Formula & Space group & System & Method & Result & experiment \\
\hline
monoclinic hafnium oxide & - & - & DFT-PBEsol & cell parameter a 5.104 angstrom; unit cell dimension b 5.188 angstrom; c-axis lattice parameter 5.265 angstrom; ρ 10.17 g/cm^3; mean NN distance 2.080 angstrom; lattice angle β of the conventional cell 99.63 ° & a = 5.117, b = 5.175, c = 5.291 Å (on the paper's own axes), density 10.108 g/cm³ (monoclinic, baddeleyite type, 298 K, X-ray density) \\
MgZrN2 & R-3m & In substituting for Mg, 1 in 7 & DFT-PBE & cell parameter a 3.225 angstrom; c-axis lattice parameter 15.55 angstrom; average distance from the dopant site to its 6 nearest neighbors 2.321 angstrom; relative change in mean atomic volume 1.073 % & - \\
trigonal YSc$_2$N$_3$ & P$\bar{3}$m1 & - & DFT-PBE & cell parameter a 3.290 angstrom; c-axis lattice parameter 8.053 angstrom; ρ 4.857 g/cm^3; mean NN distance 2.311 angstrom; shortest interatomic distance 2.294 angstrom & - \\
orthorhombic ordered Zr$_{0.5}$Ti$_{0.5}$Si & Pmn2$_1$ & - & DFT-PBEsol & cell parameter a 3.698 angstrom; unit cell dimension b 6.696 angstrom; c-axis lattice parameter 5.137 angstrom; ρ 5.097 g/cm^3; mean NN distance 2.523 angstrom; shortest interatomic distance 2.424 angstrom & - \\